Simulation summary

Crystal; Space group; Theory; Remark; Result; experiment
yttrium aluminum garnet (YAG); -; vdW-DF3-opt2; without LO-TO splitting; highest Γ-point phonon frequency 848 cm-1; highest zone-centre phonon 857 cm⁻¹ (garnet, powder, 300 K, Raman spectroscopy)
c-zirconium(IV) nitride; -; vdW-DF-cx; -; formation enthalpy -1.76 eV atom⁻¹; -
zircon-type LuVO4; I41/amd; LDA; -; "a 6.929 Å; unit-cell edge length c 6.114 Å"; a = 7.026, c = 6.231 Å (zircon)
hexagonal palladium silicide; -; vdW-DF3-opt2; -; formation enthalpy -0.69 eV atom⁻¹; formation enthalpy -240.2 kJ/mol